Computed values

formula, symmetry, system, theory, remark, result, observed
NaTaOCl4, -, "neutral Ta vacancy in a sheet, 28-atom cell", DFT (r2SCAN), -, ionization energy 7.8 eV, -
Fe2 Mn1 Ni4 Pt4, "Immm, No. 71", -, DFT (r2SCAN), -, mean distance from Mn to its 12 nearest neighbours 2.725 Å, -
Pb6 Se7 Sn1, "C2/m, No. 12", "neutral Pb on the Se site (Pb_Se) (site 1 of 4), 42-atom cell, from the pure elements", DFT (PBEsol), -, defect formation energy 2.8 eV, -
Cd1 Cu4 Yb1, "F4̄3m, No. 216", -, HSE12, doubtful, density of states within about 0.4 eV of the Fermi level 0.393 states/eV per atom, -
Au2 In3, -, "(0001) surface slab, about 13 Å thick, with Sn for the outermost In", GAM, -, work function 3.9 eV, -
Hf2Ge, I4/mcm, "Zr substituting for Hf, 1 in 16", vdW-DF2, doubtful: it includes the strain energy of another functional's geometry, substitution energy -0.2 eV, -
(100) Pt1 Te5 surface, "Cmmm, No. 65", 4.1 Å film, hybrid DFT (HSE06), doubtful, density of states within about 0.2 eV of the Fermi level 0.509 states/eV per atom, -
Nb14 W1 Zn1, "P4/mmm, No. 123", "neutral Nb vacancy (V_Nb) (site 3 of 5), 32-atom cell, from the pure elements", PET-MAD-S 1.6 (machine-learned potential), -, defect formation energy 2.1 eV, -
L12 VCo₃, -, "Ru atom occupying a vanadium lattice site (Ru_V), 1 in 8", DFT (r2SCAN), -, substitution energy 2.0 eV, -
GeO2, -, "(001) film, about 10 Å thick, with Te for the outermost O", DFT (PBEsol), doubtful, work function 5.4 eV, -
Rh3 Ta1, "P6₃/mmc, No. 194", -, hybrid DFT (HSE06), -, density of states within about 0.4 eV of the Fermi level 0.525 states/eV per atom, -
cementite-type Fe₃B, -, -, PBEsol+DMFT, -, calculated band gap 0.0 eV, -
(112̄0) Ni4 Sn2 Y1 Zn1 surface, "R3̄m, No. 166", 4.2 Å film, hybrid DFT (HSE06), doubtful: it includes the strain energy of another functional's geometry, surface energy 1.3 J/m2, -
C2 P1 S1 V4, "P6̄m2, No. 187", -, hybrid DFT (HSE06), -, density of states within about 0.4 eV of the Fermi level 0.416 states/eV per atom, -
AgHgF6, P-1, "neutral F vacancy (site 2 of 3), 32-atom cell", hybrid DFT (HSE06), "doubtful: the average over energy may be far from the value at the Fermi level itself, and can even change the other way", density of states within about 0.4 eV of the Fermi level 0.134 states/eV per atom, -
Ca4 Ni1, "R3̄m, No. 166", "Zn atom occupying a Ni lattice site (Zn_Ni), 1 in 7", DFT (PBEsol), -, density of states within about 0.4 eV of the Fermi level 0.770 states/eV per atom, -
(010) Au2 Ni1 Pd1 Sn6 surface, "P2₁/c, No. 14", 12.8 Å film, hybrid DFT (HSE06), -, work function 4.3 eV, -
YbPdBi, F-43m, "(110) surface, 4.7 Å film", DFT (PBEsol), -, work function 3.6 eV, -
PtNi2Al3, P4/mmm, "Ga substituting for Al (14-fold site), 1 in 12", DFT (r2SCAN), -, substitution energy 0.6 eV, -
Ca2Ir2Al, Immm, -, DFT (PBEsol), -, volume 20 Å³/atom, -
ramsdellite TiO₂, -, "Gd atom occupying a Ti lattice site (Gd_Ti), 1 in 8", PET-OMat-S (machine-learned potential), -, substitution energy 1.5 eV, -
Au3In3Sb, R-3, "(10-11) surface, 13.2 Å film", DFT (r2SCAN), -, mean distance to the nearest neighbour 2.740 Å; distance between the film's outermost nuclei 12.00 Å; shortest distance between two atoms 2.684 Å, -
C3 Ga1 Nb4, "P6₃/mmc, No. 194", -, PET-OMAD-S (machine-learned potential), -, energy of formation -0.6 eV/atom, -
tetragonal KBH₄, -, -, DFT (r2SCAN), -, volume 12 Å³/atom, volume 12.01 Å³/atom (diffraction)